Simulation summary

crystal & space group & theory & result & experimental value \\
\hline
WO$_2$ (tungsten dioxide) & P6$_3$/mmc & rVV10 & elastic constant C33 67.36 GPa; elastic constant C44 11.94 GPa; Poisson's ratio (Hill average) 0.270 & - \\
Al1 As1 In2 Sb2 & P3m1 & GGA-PBEsol & elastic constant C33 93.47 GPa; elastic constant C44 21.18 GPa & - \\
SiS$_2$ (silicon disulfide) & P3$_2$21 & LDA & elastic constant C33 128.8 GPa; elastic constant C44 29.27 GPa; Poisson's ratio (Hill average) 0.296; longitudinal speed of sound in a polycrystal 5.128 km/s; transverse speed of sound in a polycrystal 2.760 km/s; elastic Debye temperature 336.9 K & - \\
Si3CGe2 & P3m1 & LDA & elastic constant C33 261.9 GPa; elastic constant C44 62.07 GPa & - \\
Al1 In1 Sb2 & P-4m2 & GGA-PBE & elastic constant C33 63.63 GPa; elastic constant C44 30.24 GPa; Poisson's ratio (Hill average) 0.265; Vickers hardness (empirical estimate) 3.580 GPa; longitudinal speed of sound in a polycrystal 3.918 km/s; transverse speed of sound in a polycrystal 2.215 km/s & - \\
GaAlAs2 & P3m1 & GGA-PBEsol & elastic constant C33 150.2 GPa; elastic constant C44 32.26 GPa; Poisson's ratio (Hill average) 0.262; Vickers hardness (empirical estimate) 6.043 GPa; longitudinal speed of sound in a polycrystal 5.261 km/s; transverse speed of sound in a polycrystal 2.987 km/s & - \\
AlIn2GaO6 & P-6m2 & GGA-PBE & elastic constant C33 274.6 GPa; elastic constant C44 97.27 GPa; Poisson's ratio (Hill average) 0.303; longitudinal speed of sound in a polycrystal 6.828 km/s; transverse speed of sound in a polycrystal 3.632 km/s; elastic Debye temperature 533.6 K & - \\
cassiterite (tin dioxide) & - & r²SCAN & elastic constant C33 437.2 GPa; elastic constant C44 99.43 GPa; Poisson's ratio (Hill average) 0.295; longitudinal speed of sound in a polycrystal 7.000 km/s; transverse speed of sound in a polycrystal 3.772 km/s; elastic Debye temperature 546.2 K & C33 449.6 GPa (single crystal), C44 103.1 GPa (single crystal, 300 K), Poisson's ratio 0.29 (298 K), longitudinal speed of sound 7.046 km/s (single crystal, Voigt-Reuss-Hill average of ultrasonic elastic constants), transverse speed of sound 3.84 km/s (rutile), Debye temperature 563 K (rutile) \\
Cr1 O6 W1 & P4/mmm & revPBE & elastic constant C33 522.1 GPa; elastic constant C44 66.71 GPa; Poisson's ratio (Hill average) 0.274; longitudinal speed of sound in a polycrystal 8.312 km/s; transverse speed of sound in a polycrystal 4.637 km/s; elastic Debye temperature 650.5 K & - \\
Co1 Pd2 Si6 & I4/mmm & GGA-PBE & elastic constant C33 169.2 GPa; elastic constant C44 49.35 GPa & - \\
Ge1 O6 Sn1 Zn2 & R3 & GGA-PBE & elastic constant C33 262.6 GPa; elastic constant C44 73.94 GPa; Poisson's ratio (Hill average) 0.301; longitudinal speed of sound in a polycrystal 6.705 km/s; transverse speed of sound in a polycrystal 3.576 km/s; elastic Debye temperature 538.0 K & - \\
Ca3 Mg1 O4 & P4/mmm & GGA-PBEsol & elastic constant C33 236.5 GPa; elastic constant C44 83.50 GPa; Poisson's ratio (Hill average) 0.216; longitudinal speed of sound in a polycrystal 8.241 km/s; transverse speed of sound in a polycrystal 4.961 km/s; elastic Debye temperature 700.8 K & - \\
WZ aluminum arsenide & - & GGA-PBE & elastic constant C33 141.3 GPa; elastic constant C44 31.67 GPa & - \\
In1 Li1 Na2 P2 & P-4m2 & GGA-PBE & elastic constant C33 74.46 GPa; elastic constant C44 18.92 GPa; Poisson's ratio (Hill average) 0.248; longitudinal speed of sound in a polycrystal 4.743 km/s; transverse speed of sound in a polycrystal 2.745 km/s; elastic Debye temperature 329.0 K & - \\
YAlAs2 & P4/mmm & GGA-PBEsol & elastic constant C33 157.6 GPa; elastic constant C44 20.17 GPa; Poisson's ratio (Hill average) 0.285; longitudinal speed of sound in a polycrystal 5.073 km/s; transverse speed of sound in a polycrystal 2.781 km/s; elastic Debye temperature 330.6 K & - \\
W2SeTe3 & P3m1 & rev-vdW-DF2 & elastic constant C33 46.20 GPa; elastic constant C44 15.99 GPa; Poisson's ratio (Hill average) 0.206 & - \\